First-principles data

Formula; Space group; System; Method; Remark; Result; measured
ordered Sb2Se0.75S2.25; P-1, #2; point defect Ag(i); the study of a defect (r2SCAN+rVV10, against HSE06's band edges); -; "defect formation energy at mid-gap under the most favorable growth conditions 0.47 eV; interstitial formation energy at mid-gap (elemental reference) 0.47 eV"; -
SrLa2Al2O7; Cmcm, #63; -; the study of doping limits (r2SCAN, against HSE06's band edges); -; p-type Fermi level limit above Ev 1.50 eV; -
AuCu3-type YPt3; -; -; DFT-r2SCAN; -; "volumetric mass density 16.28 g/cm^3; E_compound − E_competing phases -59 meV/atom; cohesive energy (E_coh) 6.33 eV atom⁻¹; total DOS at the Fermi energy 0.72 per eV per atom"; -
ZnIrB4C16N16; C2/m, #12; -; r2SCAN+rVV10; the magnetic order is undecided; "maximum local magnetic moment 0.50 Bohr magnetons; magnetisation μ0M 0.02 T; E(lowest non-FM order) − E(FM) 0.0 meV per magnetic atom"; -
NaBiO2; C2/c, #15; -; r2SCAN+rVV10; -; "G 26 GPa; Young's modulus (Y) 67 GPa"; -
ScPt2Si; Cmcm; (130) surface; the study of adsorption in HSE06+D4 (starting from r2SCAN's structures); -; "ΔE_H* (HSE06+D4) -0.81 eV; CO adsorption energy (HSE06+D4) -1.34 eV; hydrogen adsorption energy minus CO adsorption energy from HSE06 with the D4 dispersion correction 0.53 eV"; -
calcium monofluoride; P4/nmm, #129; -; r2SCAN+rVV10; -; mean atomic volume 21.4 Å³/atom; -
Ta3W2; I4/mmm, #139; -; DFT-PBEsol; -; bulk modulus B 248 GPa; Ta0.6W0.4 (alloy, Im-3m): bulk modulus 237.9 GPa (298 K, ultrasonic pulse superposition)
CaV2O5; Pmmn, #59; -; HSE06 (on a learned potential's structures, which DFT didn't relax again where its forces were small, with any size correction from that potential's own relaxations, and in HSE06's lattice); -; Em (H_i, lowest-barrier path, HSE06) 0.376 eV; -
CeTh2B6C3; R-3m; -; DFT-r2SCAN; -; "G 127 GPa; Young's modulus (Y) 304 GPa"; -
ordered Mg0.25Cd0.25Zn0.5S; Pc, #7; -; DFT-HSE06; -; calculated bandgap energy 3.34 eV; -
Fe5Co4; I4/mmm; (110) surface; RPBE; -; "RPBE-calculated hydrogen adsorption energy ΔE_H* -0.46 eV; RPBE-calculated sulfur adsorption energy ΔE_S* -2.02 eV; ΔE_H* − ΔE_S* (RPBE) 1.56 eV"; -
Zr5O2N5; C2/m; interstitial F; DFT-r2SCAN; -; "E_bind (single F interstitial) 1.68 eV; effective volume of one added fluorine atom 10.5 Å³; difference in total cell magnetic moment (with minus without one interstitial F atom) 0.00 Bohr magnetons"; -
SnNb2O6; C2/c; -; DFT-HSE06; -; "calculated smallest valence-to-conduction band separation at the same k-point 2.77 eV; volumetric mass density 5.69 g/cm^3; E_compound − E_competing phases -7 meV/atom"; -
Al2BiAs; I-42d, #122; -; r2SCAN+rVV10; -; mean atomic volume 26.8 Å³/atom; -
KInTe2; I4/mcm, #140; -; DFT-HSE06; -; "calculated smallest valence-to-conduction band separation at the same k-point 1.99 eV; calculated fundamental gap including spin–orbit effects 1.57 eV"; -
Ti8C3N; P63mc, #186; -; DFT-HSE06; -; calculated bandgap energy 0.00 eV; -
Ti2NbPd; P4/mmm, #123; -; DFT-r2SCAN; -; E_f -0.32 eV atom⁻¹; -
Nb3SbTe3; P63/m; -; r2SCAN+rVV10; -; "elongation of the Wulff polyhedron 1.11; degree of flatness of the equilibrium particle shape 1; mean specific surface energy of the Wulff polyhedron 0.854 J m-2; E_form (5 nm NP) -0.328 eV atom⁻¹; Wulff shape sphericity Ψ 0.94"; -
ordered Ga0.0625Al1.9375SiTe; P2, #3; -; HSEsol; -; net magnetic moment μ 0.00 μB/atom; -
Th3Ni; Cmcm, #63; -; r2SCAN+rVV10; -; mean atomic volume 26.5 Å³/atom; -
ordered Mg0.5Zn0.5S; Pna21, #33; -; DFT-r2SCAN; -; "energy separation to the next conduction band at the CBM 0.94 eV; minimum energy spacing between the highest and second-highest valence bands near the band edge 0.00 eV; smallest principal effective mass of holes 1.44 m₀; effective hole mass mh* along the direction of largest mass 1.76 m₀; magnitude of the exchange splitting of the valence band edge 0.00 eV; energy separation to the next band at the valence band maximum 0.00 eV"; -
rhombohedral lanthanum tungsten nitride; -; -; DFT-r2SCAN; -; effective static dielectric constant seen by a point charge 70.3; -
Ti8O13; R-3, #148; -; DFT-r2SCAN; no self-trapped carrier was found; self-trapping energy EST for electrons 0.00 eV; -